C₃GeSi₂Sn₂ in Cm; PET-MAD-S 1.6 (machine-learned potential); atomic volume 15.7 A^3/atom
B1 MgO; DFT (PBE); atomic volume 9.6 A^3/atom; vs observed: volume 9.35 Å³/atom (300 K, diffraction)